Calculated properties

- URh₂Ge₂ in I4/mmm, uniaxial strain ε = +1.6% along [100]: DFT-LDA volume 16.5 Å³/atom
- VSn₂PtS₈ in P2/m, uniaxial strain ε = -1.2% along [100]: OFR2 density of states within about 0.4 eV of the Fermi level 0.292 states/eV per atom, spin polarisation near the Fermi level 55.04 %, largest spin moment on one atom 1.176 μB
- C₁₈H₁₄O₂S₂ in P1̄: r2SCAN+rVV10 volume 10.1 Å³/atom [experimental value: volume 10.94 Å³/atom (293 K, diffraction)]
- RbGeCl₃ in R3̄: MS2 (remark: doubtful: it includes the strain energy of another functional's geometry) formation energy -1.38 eV/atom